DFT results

TlCl (Pm-3m, #221) by HSE06 -> formation enthalpy -1.03 eV/atom; vs experiment: formation enthalpy = -204.1 kJ/mol, or -1.058 eV/atom (298 K)
alpha-Ta5Si3 by revPBE -> atomic volume 16.2 Å³/atom; vs experiment: volume = 15.76 Å³/atom (diffraction)
β-Ge3N4 (P63/m, #176) by PBEsol -> computed band gap 2.11 eV
rock-salt SrO (Fm-3m, #225) by r2SCAN+D3 (remark: of the electrons alone, at long wavelengths) -> n 1.88, linear birefringence 0.000; vs experiment: refractive index = 1.867 (at 600 nm)
Na3VB6O13 (P212121, #19) by r2SCAN+D3 -> lattice parameter a 7.619 Å, unit cell dimension b 10.133 Å, unit cell dimension c 12.300 Å; vs experiment: a = 7.736, b = 10.188, c = 12.57 Å (273 K, diffraction, on the paper's own axes)
Mg7Si4O14(OH)2 (C2, #5) by PBE0 -> computed smallest valence-to-conduction band separation at the same k-point 7.18 eV
alpha-Zr by r2SCAN, at 300 K with vibrations -> atomic volume 23.6 Å³/atom; vs experiment: volume = 23.28 Å³/atom (diffraction)
perovskite TbScO3 by vdW-DF-cx -> atomic volume 12.2 Å³/atom; vs experiment: volume = 12.39 Å³/atom (diffraction)
B2 FeAl by r2SCAN -> K_0 109 GPa; vs experiment: bulk modulus = 152 GPa (B2)
rhombohedral BiI3 (R-3) by AM05 (remark: it relaxed far from the starting structure) -> computed smallest valence-to-conduction band separation at the same k-point 2.75 eV; vs experiment: smallest direct gap = 1.96 eV (single crystal, spectroscopic ellipsometry)
B1 SrTe by HSE06+D3 -> lattice parameter a 6.563 Å; vs experiment: a = 6.659 Å (powder, X-ray diffraction)
fersmite (CaNb2O6) by r2SCAN+D3 -> lattice parameter a 14.964 Å, unit cell dimension b 5.734 Å, unit cell dimension c 5.205 Å; vs experiment: a = 14.981, b = 5.749, c = 5.224 Å (powder, X-ray diffraction, on the paper's own axes)
HoPO4 (I41/amd) by PBEsol -> lattice parameter a 6.857 Å, unit cell dimension c 5.975 Å; vs experiment: a = 6.892, c = 6.034 Å (powder X-ray diffraction)
ReB4 (P63/mmc) by HSE06, corrected for spin-orbit coupling -> formation enthalpy -0.20 eV/atom
green phase BaSm2CuO5 by revPBE+D3 -> formation enthalpy -2.60 eV/atom
TiBe12 (I4/mmm, #139) by revPBE -> lattice parameter a 7.371 Å, unit cell dimension c 4.186 Å; vs experiment: a = 7.35 Å (Mn12Th type)
rutile SnO2 (P42/mnm, #136) by r2SCAN+D4 -> formation enthalpy -1.93 eV/atom; vs experiment: formation enthalpy = -138.8 kcal/mol (rutile)
Ba3NiSb2O9 (P63mc) by r2SCAN+D4 (remark: in its own antiferromagnetic order) -> magnetization M 0.00 μ_B/atom
Ba6Al4(B6O13)(B6O14)(BO3)2 (P-1, #2) by optB86b-vdW -> formation enthalpy -2.89 eV/atom
C14 ScMn2 (P63/mmc, #194) by BEEF-vdW -> formation enthalpy -0.15 eV/atom
TiBr2 (P-3m1, #164) by r2SCAN+U+rVV10 -> formation enthalpy -1.47 eV/atom; vs experiment: formation enthalpy = -402 kJ/mol (298 K)
Ti2GaN (P63/mmc, #194) by LAK -> aggregate shear modulus 122 GPa, polycrystalline elastic modulus E 294 GPa, Poisson's ratio (polycrystalline average) 0.204, stiffness matrix element C11 323 GPa, stiffness matrix element C12 70.0 GPa, stiffness matrix element C13 101 GPa
diopside (CaMgSi2O6) (C2/c) by MS2 -> lattice parameter a 9.759 Å, unit cell dimension b 8.901 Å, unit cell dimension c 5.249 Å, β 105.98 °; vs experiment: a = 9.743, b = 8.923, c = 5.251 Å (on the paper's own axes)
α-Ti (P63/mmc, #194) by revPBE -> aggregate shear modulus 47.9 GPa, polycrystalline elastic modulus E 125 GPa, Poisson's ratio (polycrystalline average) 0.306, stiffness matrix element C11 172 GPa, stiffness matrix element C12 77.1 GPa, stiffness matrix element C13 71.0 GPa; vs experiment: shear modulus = 43.4 GPa (single crystal, Hill average of measured single-crystal constants), Young's modulus = 110 GPa (hcp), Poisson's ratio = 0.31 (polycrystal, 298 K, typical value, isotropic), C11 = 162.4 GPa (single crystal, 300 K), C12 = 92 GPa (α, hexagonal close-packed, single crystal, 298 K, adiabatic), C13 = 69 GPa (hcp)
La4FeSb2S10 (Pbcm, #57) by PBEsol -> computed band gap 0.06 eV; vs experiment: La4FeSb2S10 (phase not stated): optical gap = 1.0 eV
EuIn2As2 (P63/mmc, #194) by revPBE+D3 -> lattice parameter a 4.205 Å, unit cell dimension c 17.629 Å; vs experiment: a = 4.207, c = 17.849 Å (hexagonal, single crystal, 150 K, single-crystal X-ray diffraction)
LaRu4Sb12 (Im-3) by r2SCAN+D3 -> atomic volume 23.6 Å³/atom
InSb2Se4Br (C2/m, #12), r2SCAN+rVV10 optimized structure by r2SCAN0 -> computed band gap 2.34 eV; vs experiment: band gap = 1.35 eV (UV-vis diffuse reflectance)
TlPbI3 (Cmcm, #63) by PBEsol -> formation enthalpy -0.60 eV/atom
Au (Fm-3m) by PBE0 -> atomic volume 17.6 Å³/atom; vs experiment: volume = 16.96 Å³/atom (diffraction)
Ba2YGaTe5 (Cmc21, #36) by MS2 -> atomic volume 35.7 Å³/atom; vs experiment: volume = 34.73 Å³/atom (153 K, diffraction)
Na3Li(SO4)2·6H2O (R3c) by B3LYP -> formation enthalpy -1.42 eV/atom